{"formula": "cubic Ag1 Pb1(110) surface", "sg": "Pm-3m", "case": "10.3 Å film", "xc": "DFT-PBE", "average nearest-neighbor distance ⟨d_NN⟩ [Å]": 3.098, "film thickness t from the outermost nuclear positions [Å]": 7.890, "shortest interatomic distance [Å]": 3.086}
{"formula": "MgCr2O4", "sg": "I41/amd", "xc": "DFT-PBEsol", "largest local spin magnetic moment μ_spin [μB]": 2.312, "measured": "ordered moment 1.63 μB (for Cr, neutron powder diffraction)"}
{"formula": "cubic Mo1 Si1(001) surface", "sg": "P2_13", "case": "7.3 Å film", "xc": "optB86b-vdW", "density of electronic states g(E) within roughly 0.2 eV on either side of the Fermi level [states/eV per atom]": 0.753}
{"formula": "cubic Al1 B1 Be1(110) surface", "sg": "F-43m", "case": "8.7 Å film", "xc": "DFT (r2SCAN)", "work function φ [eV]": 4.60}
{"formula": "monoclinic Mo6 W1(110) surface", "sg": "C2/m", "case": "12.9 Å film", "xc": "DFT-PBEsol", "surface energy [J m⁻²]": 3.37}
{"formula": "rhombohedral N3 Nb2 Ta1", "sg": "R32", "xc": "HSEsol", "remark": "doubtful: the step to a band edge, which was taken from another method's bands, may not hold here", "calculated bandgap [eV]": 0.00}
{"formula": "ScTaC2", "sg": "R-3m", "case": "(11-20) surface, 9.5 Å film", "xc": "r2SCAN+SOC", "density of electronic states g(E) within roughly 0.2 eV on either side of the Fermi level [states/eV per atom]": 0.219}
{"formula": "orthorhombic Cd3 S1 Se2", "sg": "Immm", "xc": "DFT-PBEsol", "ΔE_f [eV atom⁻¹]": -0.49}
{"formula": "orthorhombic Co1 Pt1 Si2(010) surface", "sg": "Pmc2_1", "case": "17.7 Å film", "xc": "DFT-PBEsol", "surface energy [J m⁻²]": 2.34}
{"formula": "monoclinic arsenic telluride", "sg": "C2/m", "case": "2D form, 1 layer", "xc": "PBE+D3(BJ)", "energy of cleavage [J m⁻²]": 0.56}
{"formula": "KSnP", "sg": "P63mc", "case": "neutral K vacancy, 24-atom cell, from the pure elements", "xc": "DFT-PBEsol", "ΔE_f [eV]": 1.74}
{"formula": "rhombohedral Al1 Cu1(10-10) surface", "sg": "R-3m", "case": "6.4 Å film", "xc": "revPBE", "density of electronic states g(E) within roughly 0.2 eV on either side of the Fermi level [states/eV per atom]": 0.315}
{"formula": "trigonal N2 Ta1 W1(11-20) surface", "sg": "P3m1", "case": "6.1 Å film", "xc": "DFT-PBEsol", "remark": "doubtful: the gap is so narrow that the bands may be crossed or inverted", "calculated min. direct gap [eV]": 0.114}
{"formula": "hexagonal close-packed rhodium(11-20) surface", "case": "8.2 Å film", "xc": "DFT-PBEsol", "density of electronic states g(E) within roughly 0.2 eV on either side of the Fermi level [states/eV per atom]": 1.643}
{"formula": "hcp cobalt(10-10) surface", "case": "13.0 Å film", "xc": "DFT-PBEsol", "density of electronic states g(E) within roughly 0.2 eV on either side of the Fermi level [states/eV per atom]": 0.935, "spin polarisation near the Fermi level [%]": -67.12, "largest local spin magnetic moment μ_spin [μB]": 1.786}
{"formula": "tetragonal ordered HgSe0.8Te0.2(100) surface", "sg": "I-4m2", "case": "4.4 Å film", "xc": "DFT-PBEsol", "surface energy [J m⁻²]": 0.16}
{"formula": "beta-NaFeO2-type magnesium silicon nitride(010) surface", "case": "6.5 Å film", "xc": "HSE06@PBE", "ionization energy [eV]": 6.33}
{"formula": "HgZnTe2", "sg": "P3m1", "case": "(11-20) surface, 9.0 Å film", "xc": "HSEsol", "calculated min. direct gap [eV]": 1.828}
{"formula": "hexagonal vanadium disilicide", "case": "germanium dopant on a silicon site (Ge(Si)), 16.7% Ge", "xc": "TPSS", "density of electronic states g(E) within roughly 0.4 eV on either side of the Fermi level [states/eV per atom]": 0.465}
{"formula": "triclinic ordered Cd0.6Zn0.4S0.6Se0.4", "sg": "P1", "xc": "HSEsol", "calculated bandgap [eV]": 2.02}
{"formula": "monoclinic C5 Hf2 Ta3", "sg": "C2/m", "xc": "DFT (r2SCAN)", "density of electronic states g(E) within roughly 0.4 eV on either side of the Fermi level [states/eV per atom]": 0.244}
{"formula": "monoclinic As1 S2 Sb2(110) surface", "sg": "C2/m", "case": "7.3 Å film", "xc": "DFT-PBEsol", "calculated bandgap [eV]": 1.00}
{"formula": "InGaS2", "sg": "R3m", "case": "sheet, 4 layers", "xc": "PBE0@PBE", "calculated min. direct gap [eV]": 2.348}
{"formula": "monoclinic ordered Ga0.2Al0.8As", "sg": "Cm", "case": "neutral aluminum interstitial (Al(i)), 30-atom cell", "xc": "hybrid DFT (HSE06)", "calculated widest band gap in the vicinity of the Fermi level [eV]": 0.684, "calculated gap between the highest occupied and lowest unoccupied levels [eV]": 0.000}
{"formula": "tetragonal ordered Rb0.5K0.5TcO4", "sg": "I-4", "xc": "revPBE", "ΔE_f [eV atom⁻¹]": -1.76}
{"formula": "Mg3ZnF8", "sg": "Pmmm", "case": "neutral Mg vacancy (site 3 of 3), 36-atom cell", "xc": "DFT (r2SCAN)", "remark": "doubtful", "M_tot per cell [μB]": 2}
{"formula": "zinc-blende aluminum arsenide", "case": "neutral vacancy on the aluminum sublattice (VAl), 32-atom cell", "xc": "DFT-PBE", "remark": "doubtful: the moment doesn't fit the electron count, so bands are partly filled on this k-mesh", "M_tot per cell [μB]": 1.689, "largest local spin magnetic moment μ_spin [μB]": 0.119}
{"formula": "monoclinic Co1 Ge2 Ir1(100) surface", "sg": "P2_1", "case": "4.7 Å film", "xc": "DFT-PBEsol", "calculated bandgap [eV]": 0.00}
{"formula": "rutile hafnium oxide(001) surface", "case": "4.9 Å film", "xc": "vdW-DF-C09", "calculated bandgap [eV]": 2.66, "measured": "HfO2 (phase not stated): band gap 6.0 eV (gate dielectric)"}
{"formula": "trigonal Hf3 S4 Se2", "sg": "P3m1", "case": "neutral selenium-on-sulfur antisite defect (SeS) (site 3 of 4), 36-atom cell", "xc": "PBE+D3(BJ)", "avg. 1NN radial relaxation around the defect (+ outward, − inward) [Å]": 0.030, "maximum displacement of a host atom from its unrelaxed position [Å]": 0.039}
{"formula": "CsI", "sg": "Fm-3m", "case": "(110) surface, 13.9 Å film", "xc": "DFT-PBEsol", "surface energy [J m⁻²]": 0.15}
{"formula": "monoclinic ordered Sb2Se1.5Te1.5", "sg": "C2/m", "case": "2D form, 2 layers", "xc": "r2SCAN+D4", "electron affinity [eV]": 4.52}